First-principles data

Calculations on CaPdO₃ [P6₃mc] with DFT (PBEsol) yield a mean atomic volume of 13.3 Å³ per atom.
Calculations on Li₂BaSe₂ [I4/mmm] with HSE06 hybrid DFT yield a ΔHf of -1.72 eV atom⁻¹.
With DFT-LDA, we obtain for Co₃Si₂ [R3̄m] an electronic density of states near the Fermi level (within about 0.2 eV) of 1.113 states/eV per atom, a spin polarisation near the Fermi level of -27.47 % and a largest single-site spin moment (m_max) of 0.200 μB.
Calculations on ordered Zn₀.₅Cd₀.₅Se₀.₂₅Te₀.₇₅ [C2] with HSE06 hybrid DFT yield a ΔHf of -0.65 eV atom⁻¹.
With SOGGA, we obtain for defect chalcopyrite CdAl2Se4 [I-4] (on the lattice of MgAl2Se4) (remark: without LO-TO splitting) a highest optical phonon frequency at Γ of 378 1/cm.
Calculations on AlIn5As6 [P-31m] with DFT (PBEsol) yield a compression modulus of 72 GPa.
Calculations on ordered Ge₀.₉Si₀.₁ [I4̄] with r²SCAN+SOC yield a ΔHf of 0.00 eV atom⁻¹.
Calculations on CsZnTlF₄ [I4mm] (+1% uniaxial strain along [001]) with r²SCAN+SOC yield an energy difference ΔE with respect to the unstrained lattice of 0.198 meV atom⁻¹ and an axial stress under uniaxial loading (tensile positive) of 0.342 GPa.
With HSE06+D3(BJ), we obtain for V₃S₂ [I4/mmm] (remark: doubtful: it relaxed to a cell whose proportions differ from the given one's by over 8%) a compression modulus of 142 GPa.
As measured, Ba0.25Sr0.75TiO3 (alloy, Pm-3m) has a band gap of 3.4 eV (film, UV-vis spectrophotometry). With HSE12s, we obtain for ordered Ba₀.₂₅Sr₀.₇₅TiO₃ [P4/mmm] a theoretical electronic band gap of 3.53 eV.
With r2SCAN meta-GGA, we obtain for Ba2Ca2SbTe2Cl [I4/mmm] a mean atomic volume of 37.9 Å³ per atom.
Calculations on CsRbS [P4₂/mmc] with DFT (PBEsol) yield a ΔHf of -1.05 eV atom⁻¹.
Calculations on CsBeBrCl₂ [Cc] (+1.2% uniaxial strain along [100]) with HSE06+BSE yield an Eb^exc of the direct-exciton ground state of 0.885 eV, an excitation energy of the lowest-lying bright excitonic state of 5.563 eV and a RI at 589 nm (incl. excitons) of 1.768.
Calculations on Be2Cd2SeTe3 [Amm2] with r2SCAN meta-GGA yield a theoretical electronic band gap of 1.49 eV.
With HSE06 hybrid DFT, we obtain for Na₂AuCuSe₂ [C2/m] a theoretical smallest valence-to-conduction band gap at the same k-point of 1.718 eV.
Calculations on ordered Mg₀.₂Zn₀.₈Se₀.₄Te₀.₆ [R3m] (-1% uniaxial strain along [1-100]) with DFT (PBEsol) yield a mean atomic volume of 26.5 Å³ per atom.